NaBN2H6 (P21/c): theory against experiment

Volume: experiment: 9.18 Å³/atom (298 K, diffraction) | calculated: r2SCAN 8.91 Å³/atom